First-principles data

* rocksalt SnSb, -0.5% uniaxial deformation along [001]: r2SCAN volume 29 Å³/atom; vs experimental value: unstrained SnSb (Fm-3m): volume = 28.79 Å³/atom (diffraction)
* rocksalt CrN: MS2 (remark: not the ground state; doubtful) volume 9 Å³/atom; vs experimental value: volume = 8.92 Å³/atom (diffraction)
* monoclinic Ga2In4P5As [Pm, no. 6], -2% equibiaxial strain in (100): PBE longest distance from In to its first shell of neighbours 2.646 Å, strain normal to the (100) plane 1.937 %
* trigonal SnGeSi2O8 [P3, no. 143], at 4 GPa: r2SCAN change in volume -8.688 %
* rhombohedral RhMo [R-3m, no. 166], +1% equibiaxial strain in (0001): PET-OMAD-S (machine-learned potential) energy relative to the unstrained cell 4.282 meV/atom, mean in-plane stress, positive in tension 4.660 GPa
* H4MgCdO4, sheet, in-plane εxx = εyy = +4%: r2SCAN theoretical smallest direct gap 3.369 eV
* SiO2 [P6222], -3.6% uniaxial strain along [1-100]: PBEsol mean electron mass 0.52 m_e; vs experimental value: SiO2 (amorphous): electron mass = 0.5 m_e (film, tunnelling effective mass, thermally grown thin oxide, Fowler-Nordheim tunnelling)
* cubic SnNiC [F-43m, no. 216]: PBE density of states within about 0.2 eV of the Fermi level 0.458 states/eV per atom, mean Fermi velocity 5.140 10⁵ m/s